Computed values

[PBE] AgCrTe₂ in R3m, rhombohedral, (0001) biaxial strain, ε = +1%: volume per atom = 26.8 A^3/atom
[PBEsol] NbVO₅ in Cm, monoclinic, (001) biaxial strain, ε = +3%: volume per atom = 13.3 A^3/atom
[PBE] Ca₂FeSbO₆ in P2₁/m, monoclinic, (100) biaxial strain, ε = +4.5% (remark: not the ground state): volume per atom = 12.8 A^3/atom
[MACE-MPA-0 (machine-learned potential)] CsScNb₂O₇ in P4/mmm, tetragonal: volume per atom = 15.7 A^3/atom
[PW91] orthorhombic perovskite lanthanum scandium oxide: volume per atom = 13.5 A^3/atom [measured: volume = 13.31 Å³/atom (diffraction)]
[PET-OMat-S (machine-learned potential)] V3BiSb in R-3m: volume per atom = 18.4 A^3/atom
[PBEsol] CdP2O6 in C2/c: volume per atom = 13.0 A^3/atom [measured: CdP2O6 (Pbca): volume = 12.86 Å³/atom (diffraction)]
[rigid-ion Morse (force field)] Zr₂TiSiO₈ in Cmmm, orthorhombic, uniaxial strain ∥ [100]: -1%: volume per atom = 11.0 A^3/atom
[vdW-DF-C09] HfAg₅Sn₂ in Pmm2, orthorhombic: volume per atom = 18.9 A^3/atom
[MACE-MPA-0 (machine-learned potential)] Pt₂NiAg₂Cu₇ in Pmmm, orthorhombic, at p = 16 GPa: volume per atom = 12.4 A^3/atom
[WC] CSi5N8 in F-43m: volume per atom = 7.8 A^3/atom
[PBEsol] BaCo₂PAs in I4mm, tetragonal: volume per atom = 18.1 A^3/atom
[EDIP (force field)] wurtzite carborundum, (0001) biaxial strain, ε = +2%: volume per atom = 10.7 A^3/atom [measured: unstrained SiC (P63mc): volume = 10.34 Å³/atom (diffraction)]
[PBE+D3(BJ)] 1T-hafnium(IV) sulfide, (0001) biaxial strain, ε = -1.5%: volume per atom = 21.0 A^3/atom
[optB86b-vdW] Sn2SSe3 in P3m1: volume per atom = 24.2 A^3/atom
[SCAN] MgW in Cmmm, orthorhombic, (001) biaxial strain, ε = +0.75%: volume per atom = 16.6 A^3/atom [measured: unstrained MgW (P2/c): volume = 32.58 Å³/atom (diffraction)]
[MACE-MPA-0 (machine-learned potential)] Sc₂BiO₄I in P4/mmm, tetragonal: volume per atom = 19.2 A^3/atom
[SevenNet-l3i5 (machine-learned potential)] SiGe7 in P-43m, -1.5% biaxial strain in the (001) plane: volume per atom = 22.9 A^3/atom
[PBE+D3(BJ)] NbW₃S₈ in P6̄m2, hexagonal, uniaxial strain ∥ [0001]: -1%: volume per atom = 17.5 A^3/atom
[revTPSS] LaPd5 in P6/mmm: volume per atom = 18.0 A^3/atom [measured: volume = 17.97 Å³/atom (diffraction)]
[PBE] WMoN₂ in P3̄m1, trigonal: volume per atom = 10.2 A^3/atom
[PBEsol] titanium disulphide (TiS₂) in I4̄2d, tetragonal: volume per atom = 24.1 A^3/atom [measured: TiS2 (C2/m): volume = 39.12 Å³/atom (diffraction)]
[MACE-MPA-0 (machine-learned potential)] Al3NPSb in P3m1: volume per atom = 19.2 A^3/atom
[PBEsol] InAlSb₂ in P4̄m2, tetragonal, at p = 4 GPa: volume per atom = 29.7 A^3/atom
[PBEsol] In3Ga2P3As2 in Imm2, -0.5% biaxial strain in the (001) plane: volume per atom = 24.1 A^3/atom
[MACE-MPA-0+D3(BJ) (machine-learned potential)] AlBNAs in P6̄m2, hexagonal (remark: doubtful: it relaxed to a cell whose proportions differ from the given one's by over 8%): volume per atom = 13.8 A^3/atom
[PBE+SOC] NaCuCl₂ in P3m1, trigonal: volume per atom = 24.3 A^3/atom
[r²SCAN] In₅NP₂As₂ in R3m, rhombohedral: volume per atom = 24.7 A^3/atom
[PBE] HfSi3O8 in C2/m: volume per atom = 9.1 A^3/atom
[PBE] V3MnFeGe3 in P-31m: volume per atom = 13.4 A^3/atom
[r²SCAN] ZrTiN₂ in P4/mmm, tetragonal, uniaxial strain ∥ [001]: +3%: volume per atom = 11.2 A^3/atom
[PBEsol] ScAl₇N₈ in Cm, monoclinic: volume per atom = 10.9 A^3/atom